DFT results

compound & space group & system & functional & remark & result & experiment \\
\hline
gamma-Ge2SiN4 & - & (001) plane strained biaxially by -0.75% & GGA-PBEsol & without LO-TO splitting & top optical phonon 868 cm-1 & - \\
Bi2RuFeO6 & R-3m & - & AM05 & doubtful: it includes the strain energy of another functional's geometry & energy of formation -1.09 eV/atom & - \\
NaFe2BiO6 & R3 & ferromagnetic & GGA-PBEsol & - & density of states within about 0.2 eV of the Fermi level 0.364 states/eV per atom; spin polarisation near the Fermi level -19.39 %; largest spin moment on one atom 2.577 μB & - \\
CdS & R3m & under an applied pressure of 3 GPa & r²SCANh & - & calculated smallest direct gap 2.296 eV & CdS (P63mc) at ambient pressure: band gap 2.58 eV (at 1.3 K) \\
B3 BeS & - & (001) plane strained biaxially by -2% & vdW-DF3-opt2 & - & volume 14.0 Å³/atom & - \\
Mn2Ni2PdCu & I4/mmm & I4/mmm ordering, 67% unlike pairs & PBEsol+DMFT & - & largest lasting moment of a d shell in the paramagnet 3.760 μB; largest instantaneous moment of a d shell 3.874 μB & - \\
C24H20Si & P-421c & (110) plane strained biaxially by +1% & rVV10 & doubtful: the cell isn't fully relaxed & mean electron mass 1.80 m_e & - \\
MnFe & Pmma & - & PET-OMat-S (machine-learned potential) & - & volume 10.4 Å³/atom & - \\